First-principles data

| Crystal | Space group | System | experiment | Theory | Remark | Result |
|---|---|---|---|---|---|---|
| Ga2AlP2As | P3m1 | (11-20) surface, 5.9 Å film | - | PBE0@PBE | - | electron affinity 4.50 eV |
| PtCu4 | Immm, no. 71 | (001) facet, slab thickness = 6.5 Å | - | PBEsol | - | work function 4.56 eV |
| Ta4V | Fmmm, no. 69 | (010) facet, slab thickness = 9.2 Å | - | PBEsol | - | mean distance to the nearest neighbour 2.688 Å; distance between the film's outermost nuclei 6.792 Å; shortest distance between two atoms 2.555 Å |
| WSSe | - | nanosheet | - | PBE | doubtful | electron affinity 3.21 eV |
| KAgO | I4/mmm, no. 139 | Mn_Ag, 1-in-12 replacement | - | PBEsol | - | lattice constant a 9.739 Å; lattice constant c 5.452 Å; mean distance from the doped site to its 2 nearest neighbours 1.835 Å; change in volume per atom -0.106 % |
| ordered AlAs0.75Sb0.25 | Pmm2, no. 25 | - | - | PET-MAD-S 1.6 (machine-learned potential) | - | bulk modulus 62 GPa |
| Hf2GeSiTe2 | P-4m2 | neutral Si-on-Te antisite, 24-atom cell | - | r2SCAN | doubtful: it relaxed to a cell whose proportions differ from the given one's by over 8% | density of states within about 0.4 eV of the Fermi level 0.226 states/eV per atom |
| FeMoSi2 | P21, no. 4 | - | - | PBE | doubtful: it includes the strain energy of another functional's geometry | energy of formation -0.31 eV per atom |
| Nb2Mn | P-3m1, no. 164 | (0001) facet, slab thickness = 5.7 Å | - | PBEsol | doubtful | density of states within about 0.2 eV of the Fermi level 1.065 states/eV per atom |
| delta′-NbN | P63/mmc | S substituting for N, 1 in 18 | - | revPBE | - | density of states within about 0.4 eV of the Fermi level 0.232 states/eV per atom |
| MoSi3C4 | P3m1, no. 156 | Va_Mo×, 32-atom supercell | - | PBE | - | mean outward shift of the defect site's first shell of neighbours 0.134 Å; largest shift of a host atom 0.149 Å |
| TiSnF8 | Cmmm, no. 65 | nanosheet, thickness of 2 layers | - | PBE+D3(BJ) | - | cleavage energy 0.29 J/m² |
| δ-WN | - | - | formation enthalpy -24.5 kJ/mol (δ, WC-type, 298 K) | PBEsol | doubtful: it includes the strain energy of another functional's geometry | energy of formation -0.29 eV per atom |
| beta-Si3N4 | - | (0001) facet, slab thickness = 4.4 Å | bulk Si3N4 (cubic spinel, Fd-3m): band gap 4.8 eV (powder, soft X-ray absorption and emission spectroscopy) | PBE+D3 | - | computed smallest direct gap 1.239 eV |
| perovskite CaRuO3 | - | (100) facet, slab thickness = 5.5 Å | - | PBEsol | - | density of states within about 0.2 eV of the Fermi level 0.651 states/eV per atom |
| gamma-Y2Si2O7 | - | (010) facet, slab thickness = 16.2 Å | - | PBEsol | - | ionization potential 6.54 eV |
| ordered PbS0.2Se0.4Te0.4 | R3m, no. 160 | - | - | PET-MAD-S 1.6 (machine-learned potential) | - | elastic constant C44 36.66 GPa |
| Ag3In2BiO6 | C2/m, no. 12 | Ti_In, 1-in-6 replacement | - | PBEsol | - | substitution energy -3.10 eV |
| ordered Ge0.1Si0.9 | Cm, no. 8 | Ge_Si× (site 2 of 9), 30-site supercell, μ_Ge at the Ge-rich limit | - | r2SCAN | - | defect formation energy 0.03 eV |
| Cs2SnCl3I3 | Fmm2, no. 42 | - | - | r2SCAN | doubtful: it includes the strain energy of another functional's geometry | energy of formation -1.48 eV per atom |
| BaHCl | - | slab model of the (100) surface, ca. 9 Å thick, outermost barium exchanged for lead | - | HSE06@PBE | - | ionization potential 5.43 eV |
| AlBNP | P3m1, no. 156 | (11-20) facet, slab thickness = 11.1 Å | - | HSE06@PBE | - | computed smallest direct gap 2.320 eV |
| Ga2SeS | - | neutral Se-on-S antisite in a sheet, 36-atom cell, from the pure elements | - | PET-OMat-S (machine-learned potential) | - | defect formation energy 0.07 eV |
| ordered ZnS0.5Se0.5 | R3m, no. 160 | (11-20) facet, slab thickness = 7.8 Å | - | RPBE | - | ionization potential 5.83 eV |
| Al4N2SbP | Pm, no. 6 | P_Sb×, 32-atom host supercell, chemical potentials taken from the elemental phases | - | PBE+D3 | doubtful: it includes the strain energy of another functional's geometry | defect formation energy -1.51 eV |
| TaNbRu6 | C2/m | neutral Ru vacancy (next to 1 Nb, 8 Ru and 3 Ta), 32-atom cell | - | PBE | - | density of states within about 0.4 eV of the Fermi level 1.057 states/eV per atom |
| α-PtO2 | P-3m1, no. 164 | nanosheet, thickness of 2 layers | PtO2 (P-3m1): band gap 1.8 eV (nanostructure, quoted from Jin et al.) | rev-vdW-DF2 | - | computed band gap 1.45 eV |
| ordered Sc2In0.5Ga0.5 | P-6m2, no. 187 | - | - | MACE-MPA-0 (machine-learned potential) | without LO-TO splitting | top optical phonon 236 cm⁻¹ |
| Ba2CaNBi | P4/mmm, no. 123 | - | - | PET-OMAD-S (machine-learned potential) | doubtful: the cell and its end members may not have kept one structure | energy of mixing from Ba3NBi and Ca3NBi in the Pm-3m structure 50.25 meV/atom |
| SiAs2O7 | P63/m, no. 176 | - | - | PBEsol | - | volume 13.1 Å³ per atom |
| Sc2FeCoO6 | R3, no. 146 | - | - | PBEsol | - | computed band gap 0.58 eV |
| HfTe2 | - | Sb_Te in a sheet, 1-in-24 replacement | - | PBE | - | work function 4.85 eV |